Fr$_2$SeBr$_6$ (#225) | r2SCAN+rVV10 | volume: 35 A^3/atom
W$_2$Pa$_2$O$_{11}$ (#35) | r²SCAN | formation energy from the elements: -2.9 eV atom⁻¹
Co$_7$Ta$_6$ mu phase | PBE | formation energy from the elements: -0.3 eV atom⁻¹
ThCuCsSe$_3$ (#63) | r2SCAN+rVV10 | density: 6.11 g cm⁻³ | E$_{coh}$: 4.79 eV atom⁻¹
Ti$_3$Mn$_3$O$_8$ (#14), double counting: following, kelvin: 600 | PBEsol+DMFT at 600 K | magnetic-ion contribution to the states at the poorer edge of that gap: 71 %
CoFeTe2 (P-3m1) | r2SCAN+rVV10 | density: 7.76 g cm⁻³ | decomposition energy (negative if stable): 156 meV atom⁻¹ | E$_{coh}$: 3.74 eV atom⁻¹ | density of states at the Fermi level: 0.45 per eV per atom
WTaSe (#129) | r2SCAN+rVV10 | magnetic moment: 0.0 μB/atom
Be$_2$CuAsS (#129) | r2SCAN+rVV10 | formation energy from the elements: -0.4 eV atom⁻¹
Sn$_2$Ir$_2$Th (#129) | r²SCAN | volume: 21 A^3/atom
ReNiAc$_2$O$_6$ (#148) | r2SCAN+U+rVV10 | magnetic moment: 0.0 μB/atom
CrHS$_2$ (#109) | PBE | density: 2.96 g cm⁻³ | decomposition energy (negative if stable): 56 meV atom⁻¹ | E$_{coh}$: 3.59 eV atom⁻¹
NbK$_2$Br$_4$F$_2$ (#12) | r2SCAN+rVV10 | density: 3.64 g cm⁻³ | decomposition energy (negative if stable): -1 meV atom⁻¹ | E$_{coh}$: 3.93 eV atom⁻¹
TaAg$_2$CsTe$_4$ (#3) | r²SCAN | formation energy from the elements: -0.6 eV atom⁻¹
γ′-PtFe$_3$N | r²SCAN | calculated energy gap: 0.0 eV
EuAl2Si2 (P-3m1) | r²SCAN | volume: 21 A^3/atom; vs experiment: volume 21.98 Å³/atom (293 K, diffraction)
K2PdClF3 (Amm2) | r2SCAN+rVV10 | density: 3.45 g cm⁻³ | decomposition energy (negative if stable): -1 meV atom⁻¹ | E$_{coh}$: 3.69 eV atom⁻¹
FeAlO(PO4) (P21/c) | r2SCAN+U | density: 3.14 g cm⁻³ | decomposition energy (negative if stable): -4 meV atom⁻¹; vs experiment: FeAlO(PO4) (monoclinic): density 3.14 g/cm³ (calculated from X-ray cell)
GaOHF$_2$ (#46) | r2SCAN+rVV10 | volume: 10 A^3/atom
gadolinium disulfide (#14) | r2SCAN+rVV10 | largest atomic magnetic moment: 6.97 μ_B | net magnetization: 0.00 T | energy of the lowest non-ferromagnetic order relative to the ferromagnetic state: -3 meV per magnetic atom
Co$_3$FeTiGe$_2$ (#160) | r²SCAN | largest atomic magnetic moment: 3.05 μ_B | net magnetization: 0.65 T | magnitude of the spin polarization at the Fermi level: 100 % | energy of the lowest non-ferromagnetic order relative to the ferromagnetic state: 13 meV per magnetic atom
double perovskite LiPr2IrO6 | PBE | density: 7.65 g cm⁻³ | decomposition energy (negative if stable): -63 meV atom⁻¹ | density of states at the Fermi level: 0.46 per eV per atom
Be$_2$Os$_3$Hf$_3$Si (#189) | r²SCAN | magnetic moment: 0.0 μB/atom
CuOsO3 (R-3) | r²SCAN | volume: 11 A^3/atom
magnesium carbonate (#155) | optB86b-vdW | volume: 10 A^3/atom; vs experiment: MgCO3 (R-3c): volume 9.31 Å³/atom (297 K, diffraction)